DFT-PBE predicts that Zr2Ag (Fmmm) has a density of states within about 0.4 eV of the Fermi level of 0.708 states/eV per atom.
DFT (LDA) gives Cu3Au-type Pt3Mn (ferromagnetic configuration) a density of states within about 0.4 eV of the Fermi level of 0.818 states/eV per atom, a spin polarisation near the Fermi level of 40.97 % and a largest spin moment on one atom of 3.546 μB. In experiments on Pt3Mn (Pm-3m), the ordered moment is 3.6 μB (for Mn).
MS2 gives Pd2Ni6GeSi7 (Pm) a density of states within about 0.4 eV of the Fermi level of 0.277 states/eV per atom.
PW91 predicts that Ti3V2Si3 (P63/mcm) has a density of states within about 0.4 eV of the Fermi level of 0.686 states/eV per atom.
DFT-PBEsol gives Fe7NiB4 (Amm2) (under 5 GPa) a density of states within about 0.4 eV of the Fermi level of 0.800 states/eV per atom, a spin polarisation near the Fermi level of -16.23 % and a largest spin moment on one atom of 1.981 μB.
DFT-PBEsol gives ZrNbN2 (P3m1) a density of states within about 0.4 eV of the Fermi level of 0.388 states/eV per atom.
rev-vdW-DF2 gives vanadyl molybdate (VMoO5) (P4/n) (ε_biax = -1.2% in the (001) plane) a density of states within about 0.4 eV of the Fermi level of 0.192 states/eV per atom, a spin polarisation near the Fermi level of 28.56 %, a largest spin moment on one atom of 0.690 μB, an energy relative to the unstrained cell of 1.302 meV/atom and a mean in-plane stress, positive in tension of -0.948 GPa. In the lab, unstrained VMoO5 (P4/n) shows an ordered moment of 0.41 μB (for V, 2 K, neutron powder diffraction).
vdW-DF-cx predicts that YFe3 (R-3m) (ε_biax = +2% in the (0001) plane) has a density of states within about 0.4 eV of the Fermi level of 1.068 states/eV per atom, a spin polarisation near the Fermi level of -12.90 % and a largest spin moment on one atom of 1.961 μB. Experiment gives unstrained YFe3 (R-3m) an ordered moment of 1.77 μB (polycrystal, for Fe, 2 K, mean over Fe sites).
DFT-r2SCAN predicts that ZrNi4As2 (P42/mnm) (-2% biaxial strain in the (001) plane) has a density of states within about 0.4 eV of the Fermi level of 0.653 states/eV per atom.
DFT-PBEsol gives zirconium diarsenide (ZrAs2) (Pnma) (ε_biax = +4.5% in the (100) plane) a density of states within about 0.4 eV of the Fermi level of 0.243 states/eV per atom.
r2SCAN+rVV10 gives MoTiSe3Te (P21/m) (ε_[100] = +1%, uniaxial) a density of states within about 0.4 eV of the Fermi level of 0.298 states/eV per atom.
DFT-r2SCAN predicts that Hf6TaNbC8 (C2/m) (ε_biax = -1.5% in the (001) plane) has a density of states within about 0.4 eV of the Fermi level of 0.201 states/eV per atom and a mean in-plane stress, positive in tension of -9.623 GPa.
DFT (LDA) predicts that Fe2PCl (P4mm) (on the lattice of Mn2PCl) has a density of states within about 0.4 eV of the Fermi level of 0.723 states/eV per atom and a largest spin moment on one atom of 0.000 μB.
DFT-PBEsol predicts that Ba5Bi3 (P63/mcm) (remark: doubtful) has a density of states within about 0.4 eV of the Fermi level of 0.454 states/eV per atom.
DFT-PBEsol predicts that Sr3ZrRuO7 (I4mm) has a density of states within about 0.4 eV of the Fermi level of 0.274 states/eV per atom, a spin polarisation near the Fermi level of -23.00 % and a largest spin moment on one atom of 1.029 μB.
DFT (LDA) gives Ti2TaMoAl12 (P4/mmm) (+1.5% [110]/[001] shear strain) a density of states within about 0.4 eV of the Fermi level of 0.356 states/eV per atom.
DFT (LDA) predicts that Mn3PtCu2Al6 (P2/m) (under 4.5 GPa) has a density of states within about 0.4 eV of the Fermi level of 0.496 states/eV per atom, a spin polarisation near the Fermi level of -28.41 % and a largest spin moment on one atom of 1.917 μB.
DFT (LDA) gives HfTiSiGe (Pm) a density of states within about 0.4 eV of the Fermi level of 0.526 states/eV per atom.
DFT-r2SCAN predicts that Sn4S3SeTe4 (P3m1) (remark: doubtful: the average over energy may be far from the value at the Fermi level itself, and can even change the other way) has a density of states within about 0.4 eV of the Fermi level of 0.317 states/eV per atom.
DFT-PBEsol predicts that ordered Si0.5Sn0.5 (Cm) (+3% equibiaxial strain in (001), other strain components zero) (remark: doubtful) has a density of states within about 0.4 eV of the Fermi level of 0.444 states/eV per atom and an energy relative to the unstrained cell of 15.44 meV/atom.
BLYP predicts that Lu2CoGa8 (P4/mmm) has a density of states within about 0.4 eV of the Fermi level of 0.382 states/eV per atom.
DFT-PBEsol gives Ba2LaCu2TaO8 (P4/mmm) (remark: doubtful) a density of states within about 0.4 eV of the Fermi level of 0.161 states/eV per atom.
vdW-DF predicts that WTa3S3Se5 (Pm) has a density of states within about 0.4 eV of the Fermi level of 0.506 states/eV per atom.
LDA (VWN) predicts that Ag5CuSn6 (P-3m1) has a density of states within about 0.4 eV of the Fermi level of 0.336 states/eV per atom.
r2SCAN+D3(BJ) gives Nb2W2S5TeSe2 (Pm) a density of states within about 0.4 eV of the Fermi level of 0.316 states/eV per atom.
optB88-vdW gives HfZr2N3 (C2/m) (+2.25% [100]/[010] shear strain) a density of states within about 0.4 eV of the Fermi level of 0.312 states/eV per atom.
r2SCAN+rVV10 predicts that TiTa2NbCo8 (R3m) (ε_[0001] = +0.8%, uniaxial) has a density of states within about 0.4 eV of the Fermi level of 1.082 states/eV per atom, a spin polarisation near the Fermi level of 1.91 % and a largest spin moment on one atom of 1.436 μB.
vdW-DF-cx gives Cs3Cu8Se6 (C2/m) (remark: doubtful) a density of states within about 0.4 eV of the Fermi level of 0.238 states/eV per atom.
DFT-r2SCAN predicts that VMo2N3 (P-6m2) has a density of states within about 0.4 eV of the Fermi level of 0.475 states/eV per atom.
DFT-PBE predicts that Co6MnO8 (Fm-3m) (remark: not the ground state) has a density of states within about 0.4 eV of the Fermi level of 0.964 states/eV per atom, a spin polarisation near the Fermi level of -60.22 % and a largest spin moment on one atom of 2.670 μB.
DFT-PBE gives Mn2AuGa (P4/mmm) a density of states within about 0.4 eV of the Fermi level of 0.590 states/eV per atom and a largest spin moment on one atom of 3.408 μB.
WC gives Hf3NbO8 (P-4m2) (remark: doubtful) a density of states within about 0.4 eV of the Fermi level of 0.261 states/eV per atom.